First-principles data

Within r²SCAN+rVV10, BaGeBr$_{4}$ [P2$_{1}$] is found to have a net magnetization of 0.00 μB/atom. CaNb$_{3}$O$_{6}$ [P6$_{3}$22] was studied in DFT (PBEsol), where its net magnetization equals 0.00 μB/atom. Mg$_{4}$Pt$_{3}$H$_{6}$ [Im-3m] was studied in r2SCAN meta-GGA, where its net magnetization equals 0.00 μB/atom. Sc$_{3}$Fe$_{2}$Si$_{3}$ [Cmcm] was studied in r2SCAN meta-GGA, where its net magnetization equals 0.00 μB/atom. Within r²SCAN+U+rVV10, CrVCl$_{4}$ [C2/c] is found to have a net magnetization of 0.00 μB/atom. CuAuO2 [C2/m] was studied in r2SCAN meta-GGA (remark: the magnetic order is undecided), where its net magnetization equals 0.07 μB/atom. Within DFT (PBE), U$_{4}$Ge$_{2}$C$_{3}$ [P4/mmm] is found to have a net magnetization of 0.00 μB/atom. MoCrB$_{4}$ [P-6m2] was studied in r2SCAN meta-GGA, where its net magnetization equals 0.00 μB/atom. Within r2SCAN meta-GGA, Y$_{2}$O$_{2}$(SO$_{4}$) [C2/c] is found to have a net magnetization of 0.00 μB/atom. MgMnAlH$_{6}$ [P4/nmm] was studied in r2SCAN meta-GGA, where its net magnetization equals 0.00 μB/atom. Y2O2(CN2) [P-3m1] was studied in r2SCAN meta-GGA, where its net magnetization equals 0.00 μB/atom. When BaFeO3 (Pm-3m) is measured, the saturation moment per atom is 0.7 μB (cubic perovskite, powder, in a saturating field, magnetisation). Within DFT (PBE), cubic BaFeO$_{3}$ is found to have a net magnetization of 0.73 μB/atom. Nb3Mn8Al [P3m1] was studied in r2SCAN meta-GGA, where its net magnetization equals 0.00 μB/atom. Within r²SCAN+rVV10, LiZnSb [F-43m] is found to have a net magnetization of 0.00 μB/atom. RbMnReCl$_{7}$ [P3m1] was studied in r²SCAN+U, where its net magnetization equals 0.00 μB/atom. Within r2SCAN meta-GGA, ScZr3Co2 [Cmme] is found to have a net magnetization of 0.00 μB/atom.